Simulation summary

Formula	Space group	System	observed	Method	Remark	Result
Sn2Si3C2Ge3	Cm	(010) surface, 7.5 Å film	-	GGA-PBE	-	average nearest-neighbour interatomic distance 2.093 Å; slab thickness d between the centres of the outermost atoms 7.149 Å; shortest interatomic distance 1.779 Å
HgZnTe2	R3m	Ga substituting for Zn, 1 in 7	-	r²SCAN	-	unit cell dimension a 4.508 Å; cell length c 22.06 Å; doped-site bond distance d_avg, averaged over the 4 nearest neighbours 2.802 Å; lattice volume change on a per-atom basis 1.441 %
CoSO	P3m1, no. 156	-	-	rev-vdW-DF2	-	unit cell dimension a 3.022 Å; density 4.984 g/cm³; average nearest-neighbour interatomic distance 2.032 Å; average interlayer spacing 4.507 Å
Na3Bi	Fm-3m	(110) surface, 16.1 Å film	-	r2SCAN+rVV10	doubtful: it includes the strain energy of another functional's geometry	surface energy per unit area 0.46 J/m²
(11-20) Ti2CO surface	R-3m, no. 166	7.5 Å film	-	GGA-PBEsol	-	workfunction 3.26 eV
TaSiC2	P3m1	(11-20) surface, 8.0 Å film	-	GGA-PBE	-	surface energy per unit area 1.82 J/m²
W3MoS8	Imm2	Sb substituting for Mo, 1 in 4	-	r2SCAN+rVV10	doubtful: it includes the strain energy of another functional's geometry	substitutional energy 5.70 eV
(110) SnGeO4 surface	I41md, no. 109	7.0 Å film	-	HSE	-	conduction band minimum below the vacuum level 6.02 eV
Bi2Te2Se	P2/m, no. 10	-	-	PBE+D3(BJ)	-	cell volume per atom 31.8 A^3/atom
Hf2CO	R-3m, no. 166	neutral carbon-site vacancy, 28-atom cell, from the pure elements	-	MACE-MPA-0 (machine-learned potential)	-	formation energy E_f 2.53 eV
K2Pb2Si2O7	P-3	-	a = 5.63, c = 7.59 Å (powder, X-ray diffraction)	GGA-PBE	-	unit cell dimension a 5.735 Å; cell length c 7.855 Å; density 4.904 g/cm³; average nearest-neighbour interatomic distance 1.930 Å; shortest interatomic distance 1.652 Å
RuSi2	Fm-3m, no. 225	-	-	GGA-PBE	-	unit cell dimension a 5.676 Å; density 5.712 g/cm³; average nearest-neighbour interatomic distance 2.458 Å; average distance between Ru and its 8 nearest neighbours 2.458 Å